Calculations on NaInO2 (space group P4mm) (on the lattice of CuInO2) with PBEsol+D3 (remark: doubtful) yield a DOS within ~0.2 eV of E_F of 0.098 states/eV per atom.
Calculations on HgZn7SeTe7 (space group Pm) (-2% uniaxial strain along [001]) with Stillinger-Weber (force field) yield a mean atomic volume of 28.0 Å³ per atom.
With GGA-PBEsol, we obtain for cubic BaTiO3 (space group Pm-3m) a Poisson's ratio (Hill) of 0.234, a polycrystalline longitudinal sound velocity of 7.380 km s⁻¹, a transverse wave speed c_T in a polycrystalline solid of 4.350 km s⁻¹ and a Θ_D (elastic) of 616.8 K. When BaTiO3 (P4mm) is measured, the Poisson's ratio is 0.31 (polycrystal), the longitudinal speed of sound is 5.47 km/s (ceramic, poled, along poling axis) and the transverse speed of sound is 3.16 km/s (ceramic, poled, 90° cut to poling axis).
With r²SCAN, we obtain for hexagonal Cd5 O6 Zn1 (space group P-6m2) a density of 6.712 g/cm^3, an average nearest-neighbor distance ⟨d_NN⟩ of 2.197 Å, a lattice parameter a of 3.840 Å, a cell parameter along the c axis of 14.01 Å and a mean Cd-site bond distance (CN = 5) of 2.281 Å.
With LDA, we obtain for InGaS3 (space group R32) a Voigt–Reuss–Hill shear modulus of 29.36 GPa, a Young's modulus E in the Hill approximation of 79.59 GPa, a single-crystal elastic constant C11 of 146.7 GPa, a single-crystal elastic constant C12 of 83.99 GPa and a single-crystal elastic constant C13 of 57.69 GPa.
With r²SCAN, we obtain for a two-dimensional crystal of H2 Mn1 O2 (both in-plane lattice constants changed by -1%) a maximum local spin moment of 4.563 Bohr magnetons, an E_strained − E_unstrained of 1.277 meV/atom and an average in-plane stress (tensile positive) of -0.822 N/m.
With GGA-PBE, we obtain for monoclinic Ba1 O2 S1 Ti1 (space group Pm) a mean atomic volume of 18.6 Å³ per atom.
Calculations on tetragonal Bi1 Na1 O2 (space group P4mm) with HSE yield a calculated E_g^dir of 2.147 eV.
With PET-OMat-S (machine-learned potential), we obtain for NiSi2 (space group Fm-3m) (+1.2% uniaxial strain along [001]) (remark: without LO-TO splitting) an ω_max(Γ) of 300 cm^-1.
With LDA, we obtain for rhombohedral ordered In1.5Ga0.5O3 (space group R3) a m_e* of 0.14 m0.
Calculations on tetragonal ordered Hf0.5Ti0.5O2 (space group P4/mmm) (at the lattice parameters of HfZrO4) with GGA-PBEsol (remark: doubtful) yield a mean clamped-ion dielectric constant of 8.001 and an orientationally averaged refractive index in the long-wavelength limit of 2.829. When Hf0.5Ti0.5O2 (orthorhombic, Pbcn) is measured, the refractive index is 2.2 (film, at 550 nm, annealed, XPS Hf:Ti 0.38:0.62).
Calculations on a two-dimensional crystal of ordered W0.5Mo0.5Se2 with r²SCAN yield an electron affinity of 5.18 eV.
Calculations on monoclinic Mg5 O6 Zn1 (space group C2/m) (uniaxially strained by -2.4% along [100]) with CHGNet 0.3.0 (machine-learned potential) yield an E_strained − E_unstrained of 3.145 meV/atom and a stress along the uniaxial loading direction (positive for tension) of -4.677 GPa.
With r²SCAN, we obtain for a sheet of SnSe2 a VBM depth below vacuum of 6.28 eV.
Calculations on orthorhombic Co1 Fe1 Ni1 Pt1 (space group Pmmm) (uniaxially strained by +2% along [010]) with EAM (force field) yield an E_strained − E_unstrained of 1.066 meV/atom and a stress along the uniaxial loading direction (positive for tension) of 1.530 GPa.
Calculations on cubic Bi1 Fe1 O6 Pb2 (space group Fm-3m) (pressurized to 2.5 GPa) with GGA-PBEsol (remark: not the ground state) yield a calculated electronic band gap of 0.00 eV.